SrY2O4 (Pnma) was studied in HSE12s, where its V/N equals 14.4 Å3/atom. In experiments on it, the volume is 14.58 Å³/atom (diffraction).